DFT results

1. rhombohedral GeSb2Se2Te2 (space group R3m, #160), 2D sheet, 1-layer: DFT (LDA) cleavage energy 0.3 J/m²
2. rhombohedral VMnN2 (space group R-3m, #166): revPBE net magnetic moment 0.9 μB per atom
3. trigonal AlInN2 (space group P3m1, #156), carbon substitutional on nitrogen (C_{N}) (site 5 of 6), x_C = 5.56%: DFT-HSE06 calculated gap between filled and empty levels 0.000 eV, net spin moment of the cell 1 μB, largest spin moment on one atom 0.289 μB
4. rhombohedral lanthanum cobaltite (LaCoO3) (space group R-3c, #167), (11-20)-oriented surface, 8.1 Å thick: DFT-r2SCAN calculated smallest direct gap 0.337 eV [experiment: bulk LaCoO3 (R-3c): band gap 0.3 eV]
5. tetragonal Al2GaScN4 (space group P4mm, #99): DFT-PBE volume 10 Å³ per atom
6. monoclinic SnGeSSe (space group P21/m, #11), 2D sheet, 1-layer: rev-vdW-DF2 cleavage energy 0.4 J/m²
7. alpha-tungsten trioxide (space group P4/ncc, #130), molybdenum substitutional on tungsten (Mo_{W}), substituted fraction x = 1/8: LAK (remark: doubtful: the cells may differ in a second way, such as a distortion that only some of them made, so their differences needn't come from the stated change) calculated widest gap near the Fermi level 1.857 eV, calculated gap between filled and empty levels 1.857 eV [experiment: undoped WO3 (P21/c): band gap 2.6 eV (bulk)]
8. tetragonal Na2KSbS4(001) surface (space group I-42m, #121), 11.7 Å thick: DFT-PBEsol ionization potential 6.1 eV
9. In2GaPAs2 (space group Cm), (010) surface, 6.2 Å film: RPBE ionization potential 5.0 eV
10. rhombohedral Sn2HfCdAu2 (space group R3m, #160): revPBE (remark: doubtful: it includes the strain energy of another functional's geometry) formation energy -0.2 eV per atom
11. Ga-jadeite (GaNaSi2O6): DFT-PBEsol lattice constant a 9.607 Å, lattice constant b 8.724 Å, lattice constant c 5.295 Å, density 3.848 g/cm³, mean distance to the nearest neighbour 1.731 Å, β of the conventional cell 107.7 ° [experiment: a = 9.555, b = 8.701, c = 5.269 Å (single crystal, 295 K, single-crystal X-ray diffraction, on the paper's own axes)]
12. monoclinic MgGeO2 (space group Pm, #6): MS2 (remark: doubtful: it includes the strain energy of another functional's geometry) formation energy -1.7 eV per atom
13. orthorhombic Ti3ZrO8 (space group C222, #21), tantalum substitutional on titanium (Ta_{Ti}) (site 1 of 2), substituted fraction x = 1/9: DFT-PBE (remark: doubtful) net spin moment of the cell 0.335 μB, largest spin moment on one atom 0.071 μB
14. RuHf, (110) slab, approximately 9 Å thick, with Al on the outermost Hf sites: vdW-DF-cx density of states within about 0.2 eV of the Fermi level 0.556 states/eV per atom
15. Mo3CrN4 (space group P-3m1), V substituting for Cr, 1 in 4: DFT-r2SCAN (remark: doubtful) substitution energy -3.3 eV
16. rock-salt hafnium carbide(001) surface (space group Fm-3m, #225), 18.4 Å thick: DFT-PBEsol mean distance to the nearest neighbour 2.265 Å, distance between the film's outermost nuclei 16.13 Å, shortest distance between two atoms 2.201 Å
17. rhombohedral BiSbTe3 (space group R3m, #160), 2D sheet, 2-layer: PBE+D3(BJ) cleavage energy 0.5 J/m²
18. M-yttrium tantalate (space group C2/c, #15): MACE-MPA-0+D3(BJ) (machine-learned potential) volume 12 Å³ per atom [experiment: YTaO4 (P2/c): volume 12.22 Å³/atom (diffraction)]
19. rhombohedral Hg6CdSe2Te5 (space group R3m, #160): DFT-PBE lattice constant a 4.631 Å, lattice constant c 79.24 Å
20. NbFeCo3Cu3 (space group P-4m2), Zn substituting for Co (next to 4 Co, 4 Cu and 4 Nb), 8.33% Zn: DFT-PBEsol density of states within about 0.4 eV of the Fermi level 0.805 states/eV per atom, spin polarisation near the Fermi level -38.66 %, net spin moment of the cell 16.55 μB, largest spin moment on one atom 2.755 μB
21. TiVSi4 (space group P21/m), Mo substituting for V, 1 in 4: DFT-PBEsol (remark: doubtful: it includes the strain energy of another functional's geometry) substitution energy 0.5 eV
22. monoclinic MoWTe4 (space group C2/m, #12): HSE06@PBE calculated smallest direct gap 1.417 eV
23. SnGe2S4O2 (space group P1): PW91 (remark: doubtful: it includes the strain energy of another functional's geometry) energy of mixing from SnGe2O6 and SnGe2S6 in the C2 structure 32.09 meV/atom
24. In3N2As (space group Imm2), (100) surface, 7.5 Å film: DFT-PBEsol electron affinity 4.4 eV
25. half-Heusler titanium cobalt antimonide (space group F-43m, #216), neutral titanium on the antimony site (Ti_{Sb}), cell size N_atoms = 24: DFT-r2SCAN largest spin moment on one atom 0.426 μB
26. 2H-molybdenum ditelluride (space group P63/mmc, #194), neutral vacant tellurium site (Va_{Te}), cell size N_atoms = 24: HSE06@PBE calculated widest gap near the Fermi level 0.560 eV, calculated gap between filled and empty levels 0.560 eV [experiment: undoped MoTe2 (2H (alpha), P63/mmc): band gap 0.96 eV (77 K, scanning tunneling spectroscopy)]
27. trigonal Ge2SbGaTe5 (space group P3m1, #156), neutral vacant tellurium site (Va_{Te}) (next to 3 Ga and 3 Ge), 36-atom cell, μ_i = μ_i(pure element): DFT (LDA) (remark: doubtful: it includes the strain energy of another functional's geometry) formation energy 1.3 eV
28. MgZn3O4 (space group Pm-3m), neutral F interstitial, 32-atom cell: DFT-r2SCAN calculated widest gap near the Fermi level 1.317 eV, calculated gap between filled and empty levels 1.317 eV [experiment: MgZn3O4 (alloy, P63mc): band gap 3.83 eV (film, optical absorption)]
29. cubic AgAl3 (space group Pm-3m, #221): DFT-PBE (remark: doubtful) density of states within about 0.4 eV of the Fermi level 0.397 states/eV per atom
30. rhombohedral CoPdOSe(11-20) surface (space group R3m, #160), 7.9 Å thick: DFT-PBE density of states within about 0.2 eV of the Fermi level 0.741 states/eV per atom
31. Nb4C3N (space group Fmm2), neutral C vacancy (site 1 of 2), 24-atom cell, from the pure elements: SevenNet-0 (machine-learned potential) formation energy 0.6 eV
32. rock-salt scandium nitride, neutral interstitial hydrogen atom (H_{i}), 32-atom cell, Sc-rich growth conditions: revTPSS (remark: doubtful: it includes the strain energy of another functional's geometry) formation energy 1.2 eV